Calculated properties

DFT-r2SCAN predicts that MoNb2O6 (P42/mnm, No. 136) (-0.75% uniaxial strain along [001]) has a DOS within ~0.4 eV of EF of 0.369 states/eV per atom, a strain energy Es of 0.614 meV per atom and a uniaxial tensile stress (negative in compression) of -2.252 GPa. DFT-r2SCAN predicts that Zr2CN (R-3m, No. 166) (+3% biaxial strain in the (0001) plane, other dimensions held) has a DOS within ~0.2 eV of EF of 0.256 states/eV per atom, a mean Fermi velocity ⟨vF⟩ of 8.113 10⁵ m/s, a strain energy Es of 39.65 meV per atom and an average in-plane normal stress (+ tensile, − compressive) of 15.98 GPa. rev-vdW-DF2 predicts that SnPbO2 (P4mm, No. 99) (remark: without LO-TO splitting) has a highest-frequency Γ mode without LO–TO splitting of 425 1/cm. DFT-PBE predicts that brownmillerite In2Sr2O5 (-3% uniaxial strain along [001]) has a calculated band gap of 0.87 eV. RPBE gives Ti2LaKO6 (Amm2, No. 38) a V/N of 12.8 Å³ per atom. DFT-PBEsol predicts that Ga3NPAs (P3m1) (+2.4% biaxial strain in the (11-20) plane) has a calculated band gap of 0.00 eV. DFT (LDA) gives SnAlCu6 (Pmm2, No. 25) a DOS within ~0.2 eV of EF of 0.274 states/eV per atom. rev-vdW-DF2 gives GeC11 (P-6m2, No. 187) an E_form of 0.94 eV per atom. DFT-PBEsol predicts that Sn2LaCsO6 (I-42m, No. 121) has a conduction-band effective mass of 0.31 mₑ. WC predicts that PtHg2 (P4/mmm) (+3% uniaxial strain along [110]) (remark: doubtful) has a mean Fermi velocity ⟨vF⟩ of 9.068 10⁵ m/s. DFT-r2SCAN gives Mo5ZrN6 (C2/m, No. 12) (-0.8% biaxial strain in the (001) plane) a V/N of 10.3 Å³ per atom. r²SCAN+rVV10 gives Mo2Nb2Se5Te3 (Pm, No. 6) a DOS within ~0.4 eV of EF of 0.378 states/eV per atom. MACE-MPA-0 (machine-learned potential) predicts that Ga2Sc2YN5 (R3m, No. 160) (remark: without LO-TO splitting) has a highest-frequency Γ mode without LO–TO splitting of 607 1/cm. HSEsol predicts that a free-standing 2D crystal of WTe2 (+1% biaxial strain in its plane) has a calculated band gap of 1.52 eV. DFT (LDA) predicts that ZrNbN2 (P3m1) (+2.25% shear strain between [11-20] and [1-100]) has a DOS within ~0.4 eV of EF of 0.407 states/eV per atom. Experiment gives unstrained SiC (3C, F-43m) a smallest direct gap of 6.0 eV (298 K). HSE06@PBE predicts that 4H-SiC (-1.5% biaxial strain in the (10-10) plane) has a calculated minimum direct band gap of 4.378 eV. DFT (LDA) predicts that SnGe5Se2Te4 (Cm, No. 8) (-1% uniaxial strain along [001]) has a hole effective mass (harmonic mean over directions) of 0.155 mₑ, a strain energy Es of 1.031 meV per atom and a uniaxial tensile stress (negative in compression) of -1.358 GPa. DFT-PBEsol predicts that Mg3SSe2 (Imm2, No. 44) (remark: doubtful) has a hole effective mass (harmonic mean over directions) of 1.051 mₑ. r²SCAN+D3(BJ) gives Bi3Sb3Se4S2 (P3m1) (at 3 GPa) a volume change of -6.617 %. DFT (LDA) predicts that Zr6HfCN6 (Cm, No. 8) (+1.5% biaxial strain in the (100) plane) has a largest Hf–ligand distance in the first coordination shell of 2.301 Å and a perpendicular strain ε⊥ along the (100) normal of -0.798 %. DFT-PBEsol predicts that In4As3Sb (Cm, No. 8) (+1% biaxial strain in the (001) plane) has a strain energy Es of 1.470 meV per atom and an average in-plane normal stress (+ tensile, − compressive) of 0.785 GPa. LDA (VWN) gives VTiSi4 (Amm2, No. 38) (+1.2% biaxial strain in the (001) plane) a calculated band gap of 0.00 eV. DFT (LDA) predicts that anatase-type ZrO2 (+3% uniaxial strain along [001], other dimensions held) has a strain energy Es of 8.910 meV per atom and a uniaxial tensile stress (negative in compression) of 6.756 GPa. DFT-PBE predicts that Zn5S2Se3 (I-4m2, No. 119) (+1% biaxial strain in the (100) plane) has a conduction-band effective mass of 0.12 mₑ. DFT-PBE predicts that MnMg7As4 (P-42m, No. 111) (at 3 GPa) has a lattice parameter a of 6.208 Å, a length of lattice vector c of 6.692 Å, a calculated density of 3.379 g/cm³, a mean NN distance of 2.584 Å, a shortest Mn nearest-neighbour distance of 2.451 Å and a largest Mn–ligand distance in the first coordination shell of 2.451 Å. Measurements on VCrO4 (Cmcm) find an ordered moment of 2.1 μB (powder, for Cr, 4.2 K, low-resolution neutron diffraction). DFT-r2SCAN gives VCrO4 (Pmn21, No. 31) a DOS within ~0.4 eV of EF of 0.412 states/eV per atom, a spin polarization near EF of 99.91 % and a largest single-site spin moment (m_max) of 1.895 μB. DFT-PBE gives W3TaO8 (Pmmm, No. 47) (-1.5% biaxial strain in the (100) plane) a largest W–ligand distance in the first coordination shell of 2.054 Å and a perpendicular strain ε⊥ along the (100) normal of 1.272 %. BLYP gives Cu2Co3 (P-3m1, No. 164) (+2.4% uniaxial strain along [0001]) a DOS within ~0.2 eV of EF of 0.693 states/eV per atom, a spin polarization near EF of -52.63 % and a largest single-site spin moment (m_max) of 1.549 μB. As measured, unstrained Li2PtF6 (P42/mnm) has a volume of 10.93 Å³/atom (150 K, diffraction). PET-OMAD-S (machine-learned potential) gives Li2PtF6 (P42/mnm) (+2% biaxial strain in the (001) plane) a V/N of 11.3 Å³ per atom. MACE-MPA-0 (machine-learned potential) predicts that CuPbS2 (P4/mmm, No. 123) has an elastic stiffness coefficient c44 of 22.68 GPa, a νH of 0.310, a polycrystalline P-wave velocity of 3.893 km/s, a polycrystalline transverse sound velocity of 2.043 km/s and an elastic Debye temperature θD of 247.0 K. DFT-PBE predicts that SnS (Fm-3m, No. 225) (on the lattice of PbS) has a mean NN distance of 3.000 Å and an avg. NN distance at the Sn site (6 neighbors) of 3.000 Å. PET-OMAD-S (machine-learned potential) gives GeSiO4 (P21212, No. 18) a V/N of 8.5 Å³ per atom.